NdRh2Sn4 (Pnma): theory against experiment

Volume
- expt.: 21.56 Å³/atom (diffraction)
- calculated, r²SCAN: 21.43 Å³/atom